At the DFT (PBE) level, the (11-20) face of CaHfNP in R3m, No. 160 (5.3 Å thick) shows an ionization potential (IP) of 4.10 eV.

At the AM05 level, the (111) face of PdAl2 intermetallic in Fm-3m, No. 225 (13.7 Å thick) shows a work function of 4.01 eV.

According to DFT (r2SCAN), MgZn2Cd3O6 in Cm has a calculated bandgap energy of 0.73 eV.

At the DFT-LDA level, the (0001) face of hcp scandium (15.3 Å thick) shows an E_surf of 1.46 J/m2.

According to DFT (PBEsol), the magnesium tin sulfide Mg2SnS3 in P-3m1, No. 164 has a formation enthalpy of -1.10 eV per atom.

At the DFT (PBEsol) level, the (100) face of tungsten ruthenium oxide WRuO4 in Cmmm, No. 65 (13.5 Å thick) shows an average nearest-neighbor distance of 1.917 Å, a height difference between the highest and lowest nuclei in the film of 13.38 Å and a smallest interatomic separation of 1.795 Å.

According to DFT (PBEsol), the (010) face of titanium vanadium oxide TiVO4 in Cmmm, No. 65 (13.1 Å thick) has a net spin moment of 0.17 Bohr magnetons per atom.

According to HSE06@PBE, the (010) face of Ge2NPO in Cc, No. 9 (12.4 Å thick) has a calculated minimum vertical band gap of 2.256 eV.

At the DFT-LDA level, ordered Hf1.5Zr0.5O2STe in P1, No. 1 shows a reciprocal of the direction-averaged inverse hole effective mass of 0.550 m_0 and an excess enthalpy over a mechanical mixture of P21 Zr2O2STe and P21 Hf2O2STe of -0.108 meV atom⁻¹.

At the revPBE level, In2Ga4P3Sb3 in Pmm2, No. 25 shows a N(E) within ~0.4 eV of E_F of 0.045 states/eV per atom.

According to DFT (PBE), a Nb-for-Ti substitution in cubic strontium titanate (1-in-8 replacement) has an a-axis lattice constant of 3.957 Å, an average of the 6 shortest interatomic distances from the doping site of 1.983 Å and a ΔV_atom/V_atom of 1.250 %.

At the SevenNet-0 (machine-learned potential) level, the iridium nickel silicide IrNiSi2 in Pmc21, No. 26 shows a cell volume per atom of 13.3 Å³ per atom.

According to DFT-LDA, a neutral vacant In site (4-fold site) in In2CS in R3m, No. 160 (relative to the pure elements, supercell of 28 atoms) (remark: doubtful: it includes the strain energy of another functional's geometry) has an energy of formation of 2.77 eV.

According to DFT (PBEsol), a (100)-oriented film of indium bismuthide (InBi) (about 12 Å thick, with arsenic in place of the outermost bismuth) has a work function of 4.29 eV.

At the DFT (PBE) level, SnF2 in P41212 shows an a-axis lattice constant of 5.267 Å, a lattice parameter c of 8.520 Å, a D_calc of 4.404 g/cm³, an average nearest-neighbor distance of 2.126 Å and a smallest interatomic separation of 2.126 Å. Measurements on SnF2 (monoclinic, C2/c) find a density of 4.875 g/cm³ (single crystal, 293 K, X-ray).

At the EAM (force field) level, a neutral monovacancy in palladium (Pd) (relative to the pure elements, supercell of 27 atoms) shows an energy of formation of 1.61 eV. Experiment gives Pd (Fm-3m) a vacancy formation energy of 1.85 eV (by positron annihilation).

According to LAK, an ultrathin sheet of ordered SnPtS3.5Se0.5 in Cm, No. 8 (1L) has a calculated bandgap energy of 2.10 eV.

At the DFT-LDA level, an Al-for-Ge substitution (site 3 of 4) in Ge2SiN4 in Pm, No. 6 (1-in-12 replacement) shows a calculated largest spacing between adjacent energy levels near the Fermi level of 2.694 eV and a calculated energy of the lowest unoccupied state relative to the highest occupied state of 0.000 eV.

At the MACE-MPA-0 (machine-learned potential) level, the (100) face of LaSi2TaO8 in I-4m2, No. 119 (3.4 Å thick) shows an E_surf of 0.78 J/m2.

According to DFT (PBEsol), the (001) face of NiAl5 intermetallic in P2/m, No. 10 (13.1 Å thick) (remark: doubtful: the cells may differ in a second way, such as a distortion that only some of them made, so their differences needn't come from the stated change) has a N(E) within ~0.2 eV of E_F of 0.462 states/eV per atom.

At the DFT (r2SCAN) level, a neutral native Zr interstitial in ordered Hf0.5Zr0.5O2 in Pc, No. 7 (relative to the pure elements, supercell of 24 atoms) (remark: doubtful: it includes the strain energy of another functional's geometry) shows an energy of formation of 4.59 eV.

At the DFT (PBE) level, Re3Co intermetallic in P63/mmc, No. 194 (remark: doubtful: it includes the strain energy of another functional's geometry) shows a formation enthalpy of -0.03 eV per atom.

At the DFT (PBE) level, the (010) face of Co3NiCu intermetallic in Imm2, No. 44 (7.1 Å thick) shows an E_surf of 2.17 J/m2.

At the DFT (PBE) level, the titanium germanide Ti5Ge3 in P63/mcm, No. 193 shows a N(E) within ~0.4 eV of E_F of 0.724 states/eV per atom.

At the DFT-LDA level, the tantalum rhenium molybdenum sulfide Ta2ReMoS8 in Cm, No. 8 (remark: doubtful: it includes the strain energy of another functional's geometry) shows an excess enthalpy over a mechanical mixture of Pm TaMoS4 and Pm TaReS4 of -10.65 meV atom⁻¹.

According to BLYP, the (001) face of LaAsO3 in P21/m, No. 11 (18.2 Å thick) has a calculated minimum vertical band gap of 2.843 eV.

At the DFT (PBEsol) level, the (11-20) face of gallium aluminum antimonide GaAl2Sb3 in P3m1, No. 156 (4.4 Å thick) shows an ionization potential (IP) of 4.93 eV.

According to DFT (PBEsol), the (10-11) face of titanium dioxide (TiO2) in P3121, No. 152 (3.9 Å thick) has an E_surf of 0.54 J/m2. In the lab, TiO2 (rutile, P42/mnm) shows a mean surface energy of 2.2 J/m² (surface enthalpy).

According to DFT (r2SCAN), neutral H in an interstitial position in ordered Zr0.4Ti0.6N in R-3m, No. 166 (40 atoms/cell) has a N(E) within ~0.4 eV of E_F of 0.352 states/eV per atom.

According to PBE0@PBE, the (11-20) surface of InGaAsP in P3m1 (6.2 Å film) has a calculated bandgap energy of 2.32 eV.

At the hybrid DFT (HSE06) level, the (100) face of ordered AlP0.5As0.5 in P-4m2, No. 115 (6.0 Å thick) shows an E_vac − E_CBM of 4.96 eV.

At the DFT (PBEsol) level, the scandium indium gallium oxide ScInGa2O6 in P-3m1, No. 164 shows a formation enthalpy of -2.30 eV per atom.